BaCu$_4$As$_2$ (Cmmm, No. 65) (20 GPa) was studied in r²SCAN, where its volume per atom equals 15 Å3/atom. Experiment gives BaCu4As2 (R-3m) at ambient pressure a volume of 18.09 Å³/atom (diffraction).